tetragonal Ta₅Ge₃ (space group I4/mcm, No. 140) by optB86b-vdW → lattice constant a 6.629 angstrom, length of lattice vector c 12.013 angstrom; vs expt.: a = 6.6, c = 12.01 Å (α, tetragonal)
Cs2W3O9(TeO3) (space group P63) by BEEF-vdW → lattice constant a 7.434 angstrom, length of lattice vector c 13.055 angstrom; vs expt.: a = 7.328, c = 12.408 Å (296 K, diffraction)
shandite Co₃Sn₂S₂ by r2SCANh → lattice constant a 5.437 angstrom, length of lattice vector c 13.244 angstrom; vs expt.: a = 5.369, c = 13.179 Å (shandite, hexagonal setting, powder XRD)
tetragonal thallium indium diselenide (space group I4/mcm, No. 140) by PBE0 → lattice constant a 8.198 angstrom, length of lattice vector c 6.909 angstrom; vs expt.: a = 8.075 Å
hexagonal Sc₅Ge₃ (space group P6₃/mcm, No. 193) by r2SCAN → lattice constant a 7.941 angstrom, length of lattice vector c 5.907 angstrom; vs expt.: a = 7.94, c = 5.88 Å (hexagonal)
trigonal Ba₃MgTa₂O₉ (barium magnesium tantalate) (space group P3̄m1, No. 164) by rev-vdW-DF2 → lattice constant a 5.785 angstrom, length of lattice vector c 7.109 angstrom; vs expt.: a = 5.774, c = 7.094 Å (1:2 ordered hexagonal perovskite)
W (tungsten) by OFR2 → lattice constant a 3.155 angstrom; vs expt.: a = 3.16 Å (bcc, pyrolytic deposit)
monoclinic KInS₂ (space group C2/c, No. 15) by rVV10 → lattice constant a 11.102 angstrom, b-axis length 11.102 angstrom, length of lattice vector c 15.032 angstrom, β angle 100.73 deg
anglesite (PbSO4) (space group Pnma) by BLYP → lattice constant a 8.707 angstrom, b-axis length 5.672 angstrom, length of lattice vector c 7.281 angstrom; vs expt.: a = 8.48 Å (synchrotron powder XRD, on the paper's own axes)
Sr-åkermanite (Sr2MgSi2O7) (space group P-421m) by PBE0 → lattice constant a 8.018 angstrom, length of lattice vector c 5.172 angstrom; vs expt.: a = 8.011, c = 5.164 Å (295 K, powder XRD)
ottemannite tin sesquisulfide by r2SCAN+D4 → lattice constant a 9.013 angstrom, b-axis length 3.764 angstrom, length of lattice vector c 14.313 angstrom; vs expt.: a = 8.878, b = 3.751, c = 14.02 Å (diffraction, on the paper's own axes)
B19 TiPd (space group Pmma, No. 51) by PBE → lattice constant a 4.591 angstrom, b-axis length 2.799 angstrom, length of lattice vector c 4.900 angstrom; vs expt.: a = 4.55 Å (powder, X-ray diffraction, on the paper's own axes)
tetragonal ErAu₂ (space group I4/mmm, No. 139) by LDA → lattice constant a 3.611 angstrom, length of lattice vector c 8.775 angstrom; vs expt.: a = 3.665, c = 8.932 Å (CaC2 type)
CsCl-type RuGa by PBE0 → lattice constant a 2.994 angstrom; vs expt.: a = 3.01 Å (diffraction)
A15 trivanadium silicide (space group Pm3̄n, No. 223) by PBE → lattice constant a 4.701 angstrom; vs expt.: a = 4.723 Å (A15, with 0.4% Fe, Mn)
Li2BeF4 (space group R-3) by MS2 → lattice constant a 13.263 angstrom, length of lattice vector c 8.859 angstrom; vs expt.: a = 13.19, c = 8.87 Å (H1_3 type)